Computed values

TiSiO4 (Cmmm), -2.25% uniaxial strain along [100] | PBE | E_strained − E_unstrained 6.467 meV per atom | uniaxial stress σ (positive in tension) -9.610 GPa
Pb6SnS7 (R-3, no. 148) | PBE (remark: doubtful: it includes the strain energy of another functional's geometry) | formation energy per atom -0.52 eV/atom
AlB2N3 (P-6m2) | r²SCAN+D3(BJ) | D(E) averaged from about 0.4 eV below to about 0.4 eV above E_F 0.064 states/eV per atom
Ag2Hg (P6/mmm, no. 191) | PBE+D3(BJ) | bulk modulus 90 GPa
Ge2BiSbTe5 (Cm, no. 8) | r2SCAN | formation energy per atom -0.07 eV/atom
Ga3Pb2S2 (R-3m, no. 166) | LDA | calculated band-gap energy 0.00 eV
Ag4Ga4SSe7 (P3m1), at 2 GPa | rev-vdW-DF2 | calculated band-gap energy 0.00 eV
In2GaP3 (P3m1, no. 156) | r2SCAN | bulk modulus 74 GPa
Na2Pb2Cl3I3 (P-4m2, no. 115), under an applied pressure of 0.5 GPa | PBE | unit cell dimension a 5.742 Å | unit-cell parameter c 12.59 Å | density 3.791 g/cm^3 | mean nearest-neighbour (NN) spacing 3.119 Å | minimum distance from I to its nearest neighbors 3.067 Å | distance from I to its farthest first-shell neighbor 4.060 Å
LaIr5 (P6/mmm) | LAK | D(E) averaged from about 0.2 eV below to about 0.2 eV above E_F 1.199 states/eV per atom
tetragonal PTO (P4mm, no. 99), -3% isotropic strain within the (001) plane | PET-OMat-S (machine-learned potential) (remark: doubtful: it relaxed to a cell whose proportions differ from the given one's by over 8%) | volume 13.9 Å³ per atom; vs lab value: unstrained PbTiO3 (P4mm): volume 12.67 Å³/atom (158 K, diffraction)
Ag2CuSn (P3m1, no. 156), under an applied pressure of 2 GPa | PBEsol | calculated band-gap energy 0.00 eV
TiNbC2 (P4/mmm), at 1.5 GPa | revPBE | D(E) averaged from about 0.2 eV below to about 0.2 eV above E_F 0.326 states/eV per atom | average electron speed at the Fermi level 6.208 10⁵ m/s
SnSb2O4 (R-3m, no. 166), under an applied pressure of 2 GPa | PBE+D3(BJ) | unit cell dimension a 3.524 Å | unit-cell parameter c 30.03 Å | density 6.575 g/cm^3 | mean nearest-neighbour (NN) spacing 2.326 Å | minimum distance from O to its nearest neighbors 2.210 Å | distance from O to its farthest first-shell neighbor 2.577 Å
CuZnO2 (P3m1, no. 156), +2.25% [1-100]/[0001] shear strain | r2SCAN | D(E) averaged from about 0.4 eV below to about 0.4 eV above E_F 0.683 states/eV per atom | E_strained − E_unstrained 0.413 meV per atom | shear stress 0.508 GPa
Mg4TiSiO8 (F-43m, no. 216) | PBEsol (remark: without LO-TO splitting) | highest Γ-point phonon frequency 803 cm⁻¹